[HSE06] BaSe [P63/mmc]: bulk modulus = 37 GPa [lab value: BaSe (Fm-3m): bulk modulus = 43.4 GPa]
[PET-OMat-S (machine-learned potential)] Nb4Ga3Al [No. 25]: bulk modulus = 145 GPa
[PET-MAD-S 1.6 (machine-learned potential)] ScCu2Zn [No. 225]: bulk modulus = 97 GPa
[HSE06] PdCuGa2 [P4/mmm]: bulk modulus = 123 GPa
[MACE-MPA-0+D3(BJ) (machine-learned potential)] SrNiTeO6 [No. 149]: bulk modulus = 101 GPa
[AFQMC] CsCl-type magnesium monoxide, at 16 GPa: bulk modulus = 217 GPa [lab value: MgO (phase not stated) at ambient pressure: bulk modulus = 163.9 GPa (single crystal, 173 K, from single-crystal elastic constants)]
[LDA] Fe2PtMnNi4 [No. 123]: bulk modulus = 211 GPa
[PBEsol] Ru3Co [No. 44]: bulk modulus = 320 GPa
[MACE-MPA-0+D3(BJ) (machine-learned potential)] Hg2Zn4S3Se3 [No. 156]: bulk modulus = 63 GPa
[HSE06] TaW6Al [R-3m]: bulk modulus = 284 GPa
[PET-OMat-S (machine-learned potential)] Ta2CoB2 [No. 71]: bulk modulus = 262 GPa
[PBEsol] LiPt3 [No. 221]: bulk modulus = 213 GPa